Calculated properties

We ran r2SCAN on MnGaAl (No. 107) and found that its formation enthalpy is -0.13 eV per atom.

We ran r2SCAN on Na$_{3}$AlF$_{6}$ (sodium aluminum fluoride) (No. 14) and found that its volume is 11.3 Å³ per atom. In the lab, it shows a volume of 11.75 Å³/atom (diffraction).

When NaLi$_{3}$Cl$_{4}$ (No. 215) is calculated with PBE, the density ρ is 1.66 g/cm^3, the decomposition energy (negative if stable) is 33 meV per atom and the cohesive energy is 3.29 eV per atom.

We ran HSE06 on Rb$_{2}$LiScCl$_{6}$ (No. 225) and found that its calculated energy band gap is 5.35 eV.